Calculated properties

Compound & Space group & Case & Functional & Remark & Result & experiment \\
\hline
rhombohedral LiBiS$_2$(10-17) & R-3m, #166 & - & r²SCAN+rVV10 & - & surface energy 0.46 J/m^2 & - \\
monoclinic BiSb$_3$Te$_6$ & Cm, #8 & - & r²SCAN+rVV10 & - & bulk elastic modulus 30 GPa & Bi0.5Sb1.5Te3 (alloy, R-3m): bulk modulus = 43.7 GPa (initial sample before powdering, 4 mass% excess Te, ultrasonic) \\
orthorhombic Ga$_3$O$_3$N & Imm2, #44 & - & hybrid DFT (HSE06) & - & computed energy band gap 2.38 eV & - \\
monoclinic Zn$_2$TeO$_5$(100) & C2/c, #15 & - & r²SCAN+rVV10 & - & semilocal EA 5.70 eV; depth of the valence band maximum below the vacuum level in semilocal DFT 7.64 eV & - \\
FeB-type manganese monoboride & - & - & DFT (r2SCAN) & - & bulk elastic modulus 272 GPa & - \\
tetragonal La$_4$Mg & I4/mmm, #139 & - & optB86b-vdW & - & volume per atom 33.1 Å³ per atom & - \\
CdZn3S4 & P-43m & (110) surface & band alignment in G0W0 (on r²SCAN's bands) & - & ionization energy (G0W0) 7.27 eV & - \\
orthorhombic Mo$_3$FeB$_3$ & Cmcm, #63 & - & DFT (r2SCAN) & - & volume per atom 10.3 Å³ per atom & - \\
triclinic Gd$_8$MnAl$_7$O$_{24}$ & P-1, #2 & - & DFT (r2SCAN) & the magnetic order is undecided & maximum on-site magnetic moment 6.87 μB; magnetisation μ$_{0M}$ 0.66 T; energy change from FM to the most stable non-FM ordering -4 meV per magnetic atom & - \\
rhombohedral Gd$_{15}$Bi$_{16}$ScO$_{48}$ & R3, #146 & - & DFT (r2SCAN) & the magnetic order is undecided & maximum on-site magnetic moment 6.85 μB; magnetisation μ$_{0M}$ 0.06 T; energy change from FM to the most stable non-FM ordering -3 meV per magnetic atom & - \\
InS & Pnnm & Zn on In's site & r²SCAN, against HSE06's band edges & - & position of the defect's donor level below E$_{CBM}$ 1.58 eV; acceptor energy level E$_A$ measured from the top of the valence band 0.62 eV; ionisation energy of the defect's deepest level with respect to the closer band edge 0.62 eV & - \\
triclinic CoZn$_{15}$Sn$_{16}$Sb$_{16}$As$_{16}$ & P1, #1 & - & r²SCAN+rVV10 & - & shear modulus G 31 GPa; E 78 GPa & - \\
orthorhombic GdPt(101) & Pnma, #62 & - & r²SCAN+rVV10 & - & workfunction 2.74 eV & - \\
rhombohedral Ca$_3$MgTe$_4$ & R-3m, #166 & - & an estimate of Ce³⁺'s light (r²SCAN+U ΔSCF and a learned potential's force constants, scaled to measurement) & - & predicted energy of the 5d–4f luminescence of Ce³⁺ 2.41 eV & - \\
orthorhombic La$_2$Ni$_2$Au & Cmmm, #65 & - & DFT (r2SCAN) & - & formation energy per atom -0.52 eV/atom & - \\
rhombohedral InGeO$_2$ & R-3m, #166 & - & DFT (r2SCAN) & - & volume per atom 14.6 Å³ per atom & - \\